Computed values

| Formula | Space group | Case | Method | Remark | Result | experiment |
|---|---|---|---|---|---|---|
| SbNSe | P21/c | +1% biaxial strain in the (001) plane | r²SCAN+D3(BJ) | - | computed band gap Eg 1.19 eV | - |
| Ti6InBi | Pm-3 | - | AM05 | - | density of states N(E) averaged over approximately EF ± 0.2 eV 1.654 states/eV per atom | - |
| Li5PTe | P4/mmm | - | PET-OMat-S (machine-learned potential) | - | volume per atom 17.1 Å³/atom | - |
| Ga4SiC4 | P63mc | +1.5% biaxial strain in the (0001) plane | DFT-r2SCAN | - | computed Eg^dir 1.912 eV | - |
| Cu4Cd2S5Se | P3m1 | - | PET-OMat-S (machine-learned potential) | - | elastic stiffness constant C44 9.20 GPa; ν (Hill average) 0.400; polycrystalline longitudinal sound velocity 4.203 km s⁻¹; transverse acoustic velocity vT in polycrystalline form 1.718 km s⁻¹; Debye temperature from elastic wave velocities 211.3 K | - |
| Mo5Ti3 | P4/mmm | - | DFT-r2SCAN | - | density of states N(E) averaged over approximately EF ± 0.2 eV 1.050 states/eV per atom | - |
| VMnIrRh | Pmmm | +1.5% biaxial strain in the (001) plane | DFT (LDA) | - | density of states N(E) averaged over approximately EF ± 0.2 eV 0.864 states/eV per atom; mean carrier speed at the Fermi energy 4.234 10⁵ m/s; spin polarization ratio near the Fermi energy -20.05 %; maximum local spin moment 1.750 μ_B; MAE per atom (> 0 for easy axis) -0.112 meV/atom; E_MCA/V (easy axis positive) -1.405 MJ/m³ | - |
| Ge4SSe2Te | P4mm | - | DFT-PBEsol | - | volumetric mass density 5.624 g/cm^3; mean nearest-neighbour distance 2.612 angstrom; cell parameter a 3.972 angstrom; c 11.38 angstrom; average first-shell bond length around the Ge site 2.806 angstrom | - |
| Sr2Cu2ZnO2Se2 | I4/mmm | - | DFT-PBEsol | - | elastic stiffness constant C33 98.50 GPa; elastic stiffness constant C44 33.00 GPa; ν (Hill average) 0.289; polycrystalline longitudinal sound velocity 4.660 km s⁻¹; transverse acoustic velocity vT in polycrystalline form 2.537 km s⁻¹; Debye temperature from elastic wave velocities 331.6 K | - |
| NiCoRu3Si5 | P4mm | at 8 GPa | HSEsol | - | computed band gap Eg 0.00 eV | - |
| CuGeIn2O5 | P3m1 | - | r²SCAN+rVV10 | - | volumetric mass density 6.732 g/cm^3; mean nearest-neighbour distance 2.125 angstrom; cell parameter a 3.294 angstrom; c 11.70 angstrom; average nearest-neighbor distance at the 6-coordinate Cu site 2.251 angstrom | - |
| 1T-PtSe2 | P-3m1 | - | TM | doubtful: it relaxed to a cell whose proportions differ from the given one's by over 8% | formation energy per atom -0.36 eV/atom | - |
| Ge2SeTe | - | sheet, +0.75% biaxial strain in its plane | DFT (LDA) | - | total energy per atom referenced to zero strain 0.989 meV/atom; mean normal membrane stress (tension positive) 0.521 N/m | - |
| CoPt7 | Fm-3m | - | PBEsol+SOC | doubtful | net spin moment 0.41 μB/atom | - |
| Pt7CoGe4 | Pm | - | SevenNet-0 (machine-learned potential) | doubtful: it relaxed to a cell whose proportions differ from the given one's by over 8% | volume per atom 15.6 Å³/atom | - |
| SbOBr | P4/nmm | +3% biaxial strain in the (001) plane | OFR2 | - | directional harmonic mean hole mass ⟨1/mh*⟩⁻¹ 0.833 mₑ | - |
| Sn5C4O | R-3m | - | MACE-MPA-0 (machine-learned potential) | without LO-TO splitting | maximum zone-center phonon frequency (no LO-TO splitting) 388 cm^-1 | - |
| Ta3Co | Cmmm | at 8 GPa | DFT-HSE06 | - | computed band gap Eg 0.00 eV | - |
| β-InSe | P63/mmc | +1% biaxial strain in the (0001) plane | r²SCAN+D3(BJ) | - | volume per atom 30.1 Å³/atom | - |
| Zn5CdSe4Te2 | P31m | +1.6% biaxial strain in the (0001) plane, other dimensions held | GLLB-SC | - | computed band gap Eg 1.55 eV | - |
| TiN | P-6m2 | - | OFR2 | - | computed band gap Eg 0.00 eV | TiN (phase not stated): band gap = 0 eV (metallic, no gap) |
| ZrNi3Ge2Si2 | Pm | - | DFT-r2SCAN | - | volume per atom 14.3 Å³/atom | - |
| Pt2MnZr | I-4m2 | spins 120° spiral | AM05 | - | net spin moment 0.00 μB/atom | - |
| WNb2TiSe8 | Pmm2 | - | HSE06+D3(BJ) | - | density of states N(E) averaged over approximately EF ± 0.4 eV 0.176 states/eV per atom; spin polarization ratio near the Fermi energy 20.07 %; maximum local spin moment 0.489 μ_B | - |
| Ir3Ce | R-3m | +1.6% uniaxial strain along [11-20] | DFT-r2SCAN | - | volume per atom 17.9 Å³/atom | unstrained Ir3Ce (R-3m): volume = 17.65 Å³/atom (diffraction) |
| Ni5Pt2Ru2 | C2/m | on the lattice of Fe2Pt2Ni5 | DFT-PBEsol | - | net spin moment 0.10 μB/atom | - |
| NiCuCs2Cl6 | P-3m1 | - | DFT-r2SCAN | - | formation energy per atom -1.47 eV/atom | - |
| AuCu2GaTe4 | Pmm2 | - | PET-MAD-S 1.6 (machine-learned potential) | - | ΔE vs. I-42m order 1.426 meV/atom | - |
| Nb2MoO8 | Cmm2 | - | GW (G0W0@r²SCAN) | - | computed band gap Eg 2.49 eV | - |
| In7P3As3Sb | Imm2 | +2.25% shear strain between [100] and [001] | DFT-r2SCAN | - | mean nearest-neighbour distance 2.609 angstrom; shortest As–neighbor distance in the first coordination shell 2.629 angstrom; d_max from As to its first coordination shell 2.652 angstrom | - |
| Mo3Se2S2 | C2/m | - | DFT-r2SCAN | - | volume per atom 17.7 Å³/atom | - |
| CuV2Se6 | C2/m | - | r²SCAN+rVV10 | - | volumetric mass density 5.807 g/cm^3; mean nearest-neighbour distance 2.434 angstrom; cell parameter a 12.42 angstrom; lattice constant b 3.249 angstrom; c 10.20 angstrom; conventional-cell β 117.4 deg | - |